Simulation summary

With SOGGA, we obtain for a nanosheet of WReSeS3 (remark: doubtful) an electron work function of 4.1 eV.

With MACE-MPA-0 (machine-learned potential), we obtain for Sc3Zr2Co2 [C2/m] a lowest optical-branch frequency at the BZ center (negative for an imaginary mode) of 83.39 cm^-1.

Calculations on carbon dioxide (CO2) [No. 167] with PET-OMAD-S+D3(BJ) (machine-learned potential) (remark: without LO-TO splitting) yield a highest optical phonon frequency at Γ of 2380 cm^-1. As measured, CO2 (alpha-CO2 (cubic), Pa-3) has a highest zone-centre phonon of 2344 cm⁻¹ (film, 65 K, infrared transmission spectroscopy).

With rVV10, we obtain for C6F8O4 [No. 2] (remark: doubtful) an electron effective mass m* of 5.25 m_0.

With r2SCAN, we obtain for Mn2Co4SiGe [P4/mmm] (-2% biaxial strain in the (001) plane) a magnetic moment of 1.3 μB per atom.

Calculations on Ga2Al2PAs3 [P3m1] with PBEsol+D3(BJ) (remark: doubtful: it includes the strain energy of another functional's geometry) yield a ΔHf of -0.3 eV/atom.

With HSE06, we obtain for AuIn2Bi [No. 160] (remark: doubtful: it includes the strain energy of another functional's geometry) a ΔHf of -0.1 eV/atom.

Calculations on Sr2Pd2Ag [No. 71] with r2SCAN yield a Debye temperature (elastic) of 210.2 K.

With HISS, we obtain for VNiBi [No. 194] (remark: not the ground state) a calculated E_gap of 0.0 eV.

Calculations on Ba4Zr3O10 [No. 139] (P = 12 GPa) with GAM (remark: doubtful) yield a harmonic mean of the directional hole effective masses of 1.637 m_0.

With LDA, we obtain for Pt4CoAl5 [No. 123] (under +1.5% shear between [001] and [100]) a mean density of states in a window of roughly ±0.2 eV centred on EF of 0.430 states/eV per atom.

Calculations on TaNb2N3 [No. 71] (P = 3 GPa) with r2SCAN yield an a of 3.103 angstrom, a b of 4.389 angstrom, a c of 9.388 angstrom, a mass density of 10.62 g cm⁻³, an avg. NN distance rNN of 2.169 angstrom and a minimum first-shell distance around N of 2.138 angstrom.

With PBEsol, we obtain for Co2Ni2Cu3 [Imm2] (-0.5% uniaxial strain along [001]) a volume of 11 Å³ per atom.

Calculations on HfTiPtS6 [No. 8] (fixed HfZrPtS6 cell) with HISS yield a calculated direct band gap of 1.902 eV.

With r2SCAN+D3(BJ)-ATM, we obtain for α2-trititanium aluminide ((11-20) biaxial strain, ε = -1%) a volume of 16 Å³ per atom. Experiment gives unstrained Ti3Al (P63/mmc) a volume of 16.72 Å³/atom (300 K, diffraction).

Calculations on Hf2VSi2Ge [No. 65] with PET-MAD-S 1.6 (machine-learned potential) yield a ΔHf of -0.3 eV/atom.

Calculations on CrRh3 [No. 221] (spin-parallel state) with PBEsol yield a magnetic moment of 0.3 μB per atom.

With r2SCAN, we obtain for iron (Fe) [No. 225] (two-up, two-down spin sequence) (remark: doubtful) a volume of 12 Å³ per atom. When Fe (Im-3m) is measured, the volume is 11.73 Å³/atom (diffraction).

Calculations on Hf2PdAs4 [P-4m2] (+0.75% shear strain between [110] and [001]) with r2SCAN yield a mean density of states in a window of roughly ±0.2 eV centred on EF of 0.342 states/eV per atom, an E_strain of 0.193 meV atom⁻¹ and a tangential stress of 0.446 GPa.

Calculations on Fe3Ni5 [Cmmm] with TM yield a calculated E_gap of 0.0 eV.

Calculations on Pd5Al [No. 59] with PET-OMAD-S (machine-learned potential) yield a ΔHf of -0.4 eV/atom.

With rev-vdW-DF2, we obtain for GdInCl6 [No. 15] an average of the 6 shortest interatomic distances from the Gd site of 2.672 angstrom.

With PBEsol, we obtain for Cu2Ga4S6IBr [No. 1] (P = 1.5 GPa) (remark: doubtful: two programs disagree under PBEsol) a harmonic mean of the directional hole effective masses of 0.967 m_0.

With r2SCAN, we obtain for ordered Hf0.75Ti0.25Pd3 [No. 164] a calculated E_gap of 0.0 eV.

With WC, we obtain for NiVO4 [No. 13] (P = 4.5 GPa) a mean density of states in a window of roughly ±0.4 eV centred on EF of 0.415 states/eV per atom, a spin polarization near the Fermi level of 39.86 % and a largest atomic spin magnetic moment of 0.681 μB.

With rVV10, we obtain for C9H10P2 [P21] a volume of 11 Å³ per atom.

Calculations on TaNbWMo [No. 215] with PBEsol yield a mean density of states in a window of roughly ±0.4 eV centred on EF of 0.700 states/eV per atom, a modulus of rigidity (Hill average) of 87.62 GPa, a Hill Young's modulus EH of 235.1 GPa, a frequency of the highest optical mode at Γ in the computed cell of 247.0 cm^-1, an energy difference ΔE with respect to the F-43m ordered configuration of -2.153 meV atom⁻¹ and a Poisson's ratio (Hill) of 0.341. Experimentally, TaNbWMo (Im-3m) has a Young's modulus of 220 GPa (296 K, from compression stress-strain curve, compression test).

With r2SCAN+SOC, we obtain for CaIrSiSn [No. 36] (P = 2 GPa) a mean density of states in a window of roughly ±0.2 eV centred on EF of 0.302 states/eV per atom.

Calculations on Ba4PbBr10 [No. 87] with HSE06 (remark: doubtful) yield a harmonic mean of the directional hole effective masses of 1.004 m_0.

Calculations on ZnGa2SeTe3 [No. 5] with PET-OMAD-S (machine-learned potential) yield a K0 of 34 GPa.

Calculations on potarite (PdHg) [No. 123] (under +3% shear between [100] and [001]) with PBEsol yield a mean density of states in a window of roughly ±0.2 eV centred on EF of 0.267 states/eV per atom, a ⟨vF⟩ of 9.980 10⁵ m/s, an E_strain of 3.754 meV atom⁻¹ and a tangential stress of 2.216 GPa.

With r2SCAN, we obtain for Zr3Ru3Si2Ge [No. 189] (42% unlike-species pairs, P-62m ordering) a ΔHf of -1.0 eV/atom.